DFT results

Compound  Symmetry  Case  Functional  Remark  Result  lab value
AlZn3  C2/m, no. 12  +2% (010) biaxial strain  r2SCAN-L  -  electronic DOS in a window of about ±0.2 eV centered on the Fermi energy 0.299 states/eV per atom; average in-plane normal stress (+ tensile, − compressive) 1.593 GPa  -
SnKAs  R3m, no. 160  -  rMS-RPBEl  -  calculated energy band gap 0.67 eV  SnKAs (P63mc): optical gap 0.65 eV (from a Tauc plot for an indirect gap, at an unstated temperature, by diffuse reflectance)
BaC2N2S2  C2/c, no. 15  -  DFT-HSE06  -  calculated energy band gap 5.15 eV  -
RhTi2  I4/mmm, no. 139  (100) plane strained biaxially by +1%, remaining dimensions unchanged  DFT-HSE06  -  calculated energy band gap 0.00 eV  unstrained RhTi2 (phase not stated): band gap 0 eV (a metal, no gap)
Ga2NiFe5  I4/mmm, no. 139  -2% (100) biaxial strain  r2SCAN+rVV10  -  atomic volume 11.5 Å^3/atom  -
BiCsN  C2/m, no. 12  -  DFT-HSE06  doubtful: it relaxed to a cell whose proportions differ from the given one's by over 8%  atomic volume 42.0 Å^3/atom  -
CuAg2SbTe4  I-42m, no. 121  -  r2SCAN+rVV10  -  calculated energy band gap 0.00 eV  -
Y2Ge2O7  C2/m, no. 12  -  r2SCAN+D3(BJ)  -  maximum zone-centre vibrational frequency of the computational cell 968.9 1/cm  -
chalcopyrite CuGaSe2  I-42d  -  r2SCAN+D3(BJ)-ATM  -  atomic volume 21.5 Å^3/atom  volume 21.76 Å³/atom (293 K, diffraction)
GaRh2Ta  P4/mmm, no. 123  -  PET-MAD-S 1.6 (machine-learned potential)  -  C44 103.2 GPa; ν_VRH 0.306; longitudinal wave speed cL in a polycrystal 5.027 km/s; transverse sound velocity vt of the polycrystalline aggregate 2.660 km/s; elastic-constant Debye temperature TD 362.3 K  -
CuBeP  R-3m, no. 166  -  DFT-PBEsol  -  C13 82.02 GPa; C33 198.6 GPa; C44 65.38 GPa; ν_VRH 0.303; longitudinal wave speed cL in a polycrystal 6.628 km/s; transverse sound velocity vt of the polycrystalline aggregate 3.526 km/s  -
Ga2V2Y  I4/mmm, no. 139  -  DFT-HSE06  -  atomic volume 17.4 Å^3/atom  -
CdHgZn2Se4  Cm  +1% uniaxial strain along [100]  DFT-HSE06  -  calculated energy band gap 1.26 eV  -
ZnNi2Sb  Fm-3m  -  DFT (LDA)  -  electronic DOS in a window of about ±0.2 eV centered on the Fermi energy 0.341 states/eV per atom; mean Fermi speed 7.073 10⁵ m/s; Hill-averaged shear modulus GH 32.82 GPa; Young's modulus (Voigt–Reuss–Hill average) 92.53 GPa; C11 193.1 GPa; C12 159.1 GPa  -
wurtzite CdS  -  ε_[11-20] = -2%, uniaxial  PET-OMAD-S (machine-learned potential)  -  lattice thermal conductivity at 300 K, averaged over x, y and z 14.04 W/mK; κph(300 K) perpendicular to the c axis 13.15 W/mK; c-axis lattice thermal conductivity at 300 K 15.80 W/mK; κl,avg (300 K, no isotope scattering) 14.77 W/mK  unstrained CdS (greenockite, P63mc): thermal conductivity 14 W/(m K) (in the basal plane); unstrained CdS (hexagonal, P63mc): thermal conductivity 15.9 W/(m K) (single crystal, 298 K); unstrained CdS (wurtzite, P63mc): thermal conductivity 0.2 W/(cm K) (along c)
ordered PbS0.75Se0.25  C2/m, no. 12  -  PET-OMat-S (machine-learned potential)  -  formation enthalpy -0.55 eV per atom  -